[PET-OMat-S (machine-learned potential)] Sn2ZnNa6 (C2/m, monoclinic), biaxial ε_∥ = +1.2%, (010) plane: volume per atom = 29.5 Å^3/atom [lab value: unstrained Sn2ZnNa6 (C2/m): volume 28.26 Å³/atom (293 K, diffraction)]
[GFN1-xTB (tight binding)] W2SSe3 (P-3m1, trigonal), P-3m1 configuration, 5% heteroatomic pairs: volume per atom = 18.4 Å^3/atom
[DFT (LDA)] HfSiO4 (I41md), at 5 GPa: volume per atom = 9.7 Å^3/atom [lab value: HfSiO4 (I41/amd) at ambient pressure: volume 10.73 Å³/atom (diffraction)]
[DFT-PBEsol] Sn2Ni3Sb2 (Cm, monoclinic), biaxial ε_∥ = -0.8%, (001) plane: volume per atom = 17.6 Å^3/atom
[DFT-PBEsol] YNaOS (Pmm2, orthorhombic): volume per atom = 22.4 Å^3/atom
[SevenNet-0 (machine-learned potential)] silver selenide (I4/mmm, tetragonal) (remark: doubtful): volume per atom = 22.5 Å^3/atom [lab value: Ag2Se (P212121): volume 19.80 Å³/atom (diffraction)]
[DFT (LDA)] α-tin monoxide (P4/nmm, tetragonal), biaxial ε_∥ = -3%, (001) plane: volume per atom = 16.0 Å^3/atom [lab value: unstrained SnO (P4/nmm): volume 17.46 Å³/atom (diffraction)]
[DFT-PBEsol] AsGaS2Te (Imm2, orthorhombic): volume per atom = 26.3 Å^3/atom